Calculated properties

At the PBE level, PtW [P4/mmm] (-4.5% uniaxial strain along [110]) shows a lowest q = 0 optical phonon frequency ν_opt (minus sign if imaginary) of 83.04 1/cm.
At the SevenNet-l3i5 (machine-learned potential) level, BrMg₂P [P3m1] shows a lowest q = 0 optical phonon frequency ν_opt (minus sign if imaginary) of 67.66 1/cm.
At the PBE level, ordered Sn₀.₅Si₀.₅C [P-4m2] (on the lattice of GeSiC2) shows a lowest q = 0 optical phonon frequency ν_opt (minus sign if imaginary) of 232.9 1/cm, a mean electronic dielectric constant ε∞ of 7.842, a static refractive index n(0) averaged over directions of 2.800 and a birefringence (ne − no) of 0.037.
According to LDA, ScGe2SbS5 [P3m1] has a lowest q = 0 optical phonon frequency ν_opt (minus sign if imaginary) of 39.36 1/cm.
At the PBEsol level, Cd₃Se₂Te [P3m1] (+2% biaxial strain in the (0001) plane) shows a lowest q = 0 optical phonon frequency ν_opt (minus sign if imaginary) of 27.63 1/cm.
At the PET-OMAD-S (machine-learned potential) level, BiGeS₄Sb [I-4m2] shows a lowest q = 0 optical phonon frequency ν_opt (minus sign if imaginary) of -134.3 1/cm.
At the PBEsol level, GeHf₂O₈Ti [P2/m] shows a lowest q = 0 optical phonon frequency ν_opt (minus sign if imaginary) of -144.8 1/cm, a mean electronic dielectric constant ε∞ of 5.426 and a static refractive index n(0) averaged over directions of 2.329.
At the PET-OMat-S+D3(BJ) (machine-learned potential) level, a 2D form of zirconium disulfide (+1.5% biaxial strain in its plane) shows a lowest q = 0 optical phonon frequency ν_opt (minus sign if imaginary) of 131.5 1/cm.
At the SevenNet-0 (machine-learned potential) level, PbTiO2Te [P4/mmm] shows a lowest q = 0 optical phonon frequency ν_opt (minus sign if imaginary) of -498.9 1/cm.
According to optB88-vdW, ScPbAsI2 [P-6m2] has a lowest q = 0 optical phonon frequency ν_opt (minus sign if imaginary) of -93.36 1/cm.
According to rigid-ion Morse (force field), strontium titanate [P4mm] (+0.8% biaxial strain in the (001) plane) has a lowest q = 0 optical phonon frequency ν_opt (minus sign if imaginary) of 165.5 1/cm.
According to PBEsol, ordered Al₀.₇₅Ga₀.₂₅As [P-43m] (-0.75% biaxial strain in the (111) plane) has a lowest q = 0 optical phonon frequency ν_opt (minus sign if imaginary) of 77.10 1/cm.
At the r2SCAN+rVV10 level, GaBAsP [R3m] (-0.75% uniaxial strain along [1-100]) shows a lowest q = 0 optical phonon frequency ν_opt (minus sign if imaginary) of 100.8 1/cm.
According to PBEsol, BeZnS2 [R3m] (+3% biaxial strain in the (0001) plane, other dimensions held) has a lowest q = 0 optical phonon frequency ν_opt (minus sign if imaginary) of 112.6 1/cm, a mean electronic dielectric constant ε∞ of 5.671, a static refractive index n(0) averaged over directions of 2.381 and a birefringence (ne − no) of 0.000.
At the SevenNet-l3i5+D3(BJ) (machine-learned potential) level, As2Te2S [R3m] shows a lowest q = 0 optical phonon frequency ν_opt (minus sign if imaginary) of -75.91 1/cm.
At the PET-OMat-S (machine-learned potential) level, MnCoNi6 [Pmm2] shows a lowest q = 0 optical phonon frequency ν_opt (minus sign if imaginary) of 135.0 1/cm.
According to PBE+D3(BJ), zirconium ditelluride [P-3m1] (+3% biaxial strain in the (0001) plane, other dimensions held) has a lowest q = 0 optical phonon frequency ν_opt (minus sign if imaginary) of 99.41 1/cm.
According to PET-OMAD-S (machine-learned potential), Al₂LiZn₂ [P4/nmm] has a lowest q = 0 optical phonon frequency ν_opt (minus sign if imaginary) of 52.63 1/cm.
According to PBEsol, KLaO₆Ti₂ [Amm2] (+1% biaxial strain in the (001) plane, other dimensions held) has a lowest q = 0 optical phonon frequency ν_opt (minus sign if imaginary) of -59.95 1/cm.
According to r2SCAN+rVV10, copper(II) selenide [P4/nmm] (-0.8% uniaxial strain along [110]) has a lowest q = 0 optical phonon frequency ν_opt (minus sign if imaginary) of 111.0 1/cm.
At the PBEsol level, As₂GaK₂Na [Ibam] (-3% biaxial strain in the (001) plane) shows a lowest q = 0 optical phonon frequency ν_opt (minus sign if imaginary) of 71.84 1/cm.
At the SevenNet-0+D3(BJ) (machine-learned potential) level, Ga₂S₂Se₂Zn [Cmm2] shows a lowest q = 0 optical phonon frequency ν_opt (minus sign if imaginary) of 70.88 1/cm.
At the PBEsol level, ilmenite sodium antimonate [R-3] (-1% biaxial strain in the (0001) plane) shows a lowest q = 0 optical phonon frequency ν_opt (minus sign if imaginary) of 151.5 1/cm, a mean electronic dielectric constant ε∞ of 3.270, a static refractive index n(0) averaged over directions of 1.808 and a birefringence (ne − no) of -0.215. Measurements on unstrained NaSbO3 (R-3) find a refractive index of 1.75 (powder, commercial grade, about 95% pure) and a size of the birefringence of 0.21 (at 589 nm, optically negative, rotary compensator).
At the Tersoff (force field) level, ordered Si₀.₅Ge₀.₅ [P-3m1] (+4.5% biaxial strain in the (0001) plane, other dimensions held) shows a lowest q = 0 optical phonon frequency ν_opt (minus sign if imaginary) of 57.21 1/cm.
At the MACE-MPA-0 (machine-learned potential) level, CoFePt [I4mm] shows a lowest q = 0 optical phonon frequency ν_opt (minus sign if imaginary) of 114.8 1/cm.
At the PBEsol level, trigonal selenium shows a lowest q = 0 optical phonon frequency ν_opt (minus sign if imaginary) of 127.2 1/cm.
According to PET-OMat-S (machine-learned potential), a 2D form of germanium selenide (+3% biaxial strain in its plane) (remark: doubtful: it relaxed to a cell whose proportions differ from the given one's by over 8%) has a lowest q = 0 optical phonon frequency ν_opt (minus sign if imaginary) of 69.52 1/cm.
At the SevenNet-0 (machine-learned potential) level, K2NbSbO6 [Fm-3m] shows a lowest q = 0 optical phonon frequency ν_opt (minus sign if imaginary) of 123.6 1/cm.
According to PBE, YSc2Ga2N5 [R3m] has a lowest q = 0 optical phonon frequency ν_opt (minus sign if imaginary) of 71.17 1/cm.
According to PBEsol, alpha-PbO2-type tin dioxide [Pbcn] has a lowest q = 0 optical phonon frequency ν_opt (minus sign if imaginary) of 135.7 1/cm.
At the PBE level, GeSi7 [P-43m] (+2% uniaxial strain along [111], other dimensions held) shows a lowest q = 0 optical phonon frequency ν_opt (minus sign if imaginary) of 121.8 1/cm.
At the PBEsol level, greenockite (cadmium sulfide) (+1% biaxial strain in the (0001) plane) shows a lowest q = 0 optical phonon frequency ν_opt (minus sign if imaginary) of 44.92 1/cm.